{"compound": "Eu2Au4ZnGaIn2", "space_group": "C222", "method": "HSE06", "heat of formation [eV/atom]": -0.54}
{"compound": "orthorhombic Rh5Nb", "space_group": "Cmmm, No. 65", "method": "PET-OMAD-S (machine-learned potential)", "heat of formation [eV/atom]": -0.34}
{"compound": "cubic Sn2Cu", "space_group": "Fm-3m, No. 225", "method": "r2SCAN", "heat of formation [eV/atom]": 0.09}
{"compound": "tetragonal NiGaLa2B2N2", "space_group": "P-4m2, No. 115", "method": "HISS+SOC", "mean atomic volume [Å^3/atom]": 13.5}
{"compound": "cubic Al2CuRh", "space_group": "Fm-3m, No. 225", "method": "WC", "heat of formation [eV/atom]": -0.63}
{"compound": "cubic spinel In2CdO4", "method": "r2SCAN", "softest optical mode frequency at q = 0 (negative if unstable) [cm⁻¹]": 86.52, "κl,avg (300 K) [W m-1 K-1]": 16.51, "average lattice thermal conductivity of the isotopically pure crystal at 300 K [W m-1 K-1]": 16.65}
{"compound": "tetragonal Mo5V3", "space_group": "P4/mmm, No. 123", "system": "at 4 GPa", "method": "r2SCAN", "softest optical mode frequency at q = 0 (negative if unstable) [cm⁻¹]": 69.47}
{"compound": "trigonal Zn2HgCa3Te6", "space_group": "P3m1, No. 156", "method": "PET-OMat-S+D3(BJ) (machine-learned potential)", "remark": "without LO-TO splitting", "top zone-centre optical mode [cm⁻¹]": 240}
{"compound": "tetragonal MgRbAs", "space_group": "P4/nmm, No. 129", "system": "on the lattice of RbMgP", "method": "CAM-B3LYP", "theoretical bandgap [eV]": 4.66}
{"compound": "In3GaAlAs5", "space_group": "Cm", "method": "MACE-MPA-0 (machine-learned potential)", "Debye temperature ΘD from the average sound velocity [K]": 245.7}
{"compound": "cubic AlSrF6", "space_group": "Fm-3m, No. 225", "system": "+1.2% biaxial strain in the (001) plane", "method": "PBEsol", "remark": "without LO-TO splitting", "top zone-centre optical mode [cm⁻¹]": 583}
{"compound": "hexagonal CsI", "space_group": "P6_3/mmc, No. 194", "method": "PET-OMat-S (machine-learned potential)", "mean atomic volume [Å^3/atom]": 60.7, "observed": "CsI (Pm-3m): volume 47.62 Å³/atom (diffraction)"}
{"compound": "orthorhombic WTaN2", "space_group": "Cmc2_1, No. 36", "method": "LDA", "mean atomic volume [Å^3/atom]": 10.2}
{"compound": "tetragonal V3Se2", "space_group": "I4/mmm, No. 139", "method": "vdW-DF-cx", "theoretical bandgap [eV]": 0.00}
{"compound": "trigonal Zn3Hg2MgS6", "space_group": "P3m1, No. 156", "method": "PBEsol", "mean atomic volume [Å^3/atom]": 21.7}
{"compound": "trigonal Pd2HfO6", "space_group": "P-31m, No. 162", "method": "PBE0", "theoretical bandgap [eV]": 3.39}
{"compound": "Zn2N", "space_group": "Pnnm", "method": "PBEsol", "mean atomic volume [Å^3/atom]": 12.0}
{"compound": "tetragonal Cs2GeCl4Br2", "space_group": "I4/mmm, No. 139", "method": "PET-MAD-S 1.6 (machine-learned potential)", "remark": "without LO-TO splitting", "top zone-centre optical mode [cm⁻¹]": 282}
{"compound": "hexagonal Ti6GeSi", "space_group": "P-6m2, No. 187", "method": "PBEsol", "DOS within ~0.2 eV of EF [states/eV per atom]": 0.854}
{"compound": "tetragonal Pd2Ta5", "space_group": "I4/mmm, No. 139", "system": "+2.4% biaxial strain in the (001) plane", "method": "MACE-MPA-0 (machine-learned potential)", "energy difference ΔE with respect to the unstrained lattice [meV per atom]": 16.54, "average in-plane stress (tensile positive) [GPa]": 6.163}
{"compound": "rhombohedral Ca3Sb2S4Te2", "space_group": "R-3m, No. 166", "system": "-1.5% biaxial strain in the (0001) plane", "method": "SCAN+rVV10", "theoretical bandgap [eV]": 1.32}
{"compound": "cubic BiAgMgSr", "space_group": "F-43m, No. 216", "method": "PBEsol", "mean atomic volume [Å^3/atom]": 26.3}
{"compound": "FeB-type LaSi", "space_group": "Pnma", "method": "HSEsol", "theoretical bandgap [eV]": 0.00, "observed": "band gap 0 eV (metallic, no gap)"}
{"compound": "orthorhombic MoTi3Si2", "space_group": "Fmm2, No. 42", "method": "MACE-MPA-0 (machine-learned potential)", "remark": "without LO-TO splitting", "top zone-centre optical mode [cm⁻¹]": 347}